Cs3AuO (P63/mmc): theory against experiment

### Volume
| source | value | notes |
|---|---|---|
| r²SCANh | 37.81 Å³/atom | calculated |
| DFT (PBEsol) | 35.85 Å³/atom | calculated |
| DFT (r2SCAN) | 37.78 Å³/atom | calculated |
| hybrid DFT (HSE06) | 40.59 Å³/atom | calculated |
| MACE-MPA-0 (machine-learned potential) | 39.33 Å³/atom | calculated |
| SevenNet-0+D3(BJ) (machine-learned potential) | 36.83 Å³/atom | calculated |
| vdW-DF-cx | 34.64 Å³/atom | calculated |
| r²SCAN+D4 | 37.07 Å³/atom | calculated |
| r²SCAN+rVV10 | 35.57 Å³/atom | calculated |
| SevenNet-l3i5+D3(BJ) (machine-learned potential) | 36.4 Å³/atom | calculated |
| measured | 37.49 Å³/atom | diffraction |

### Lattice constant a
| source | value | notes |
|---|---|---|
| DFT (r2SCAN) | 7.864 Å | calculated |
| measured | 7.83 Å | X-ray diffraction |

### Lattice constant c
| source | value | notes |
|---|---|---|
| DFT (r2SCAN) | 7.095 Å | calculated |
| measured | 7.06 Å | X-ray diffraction |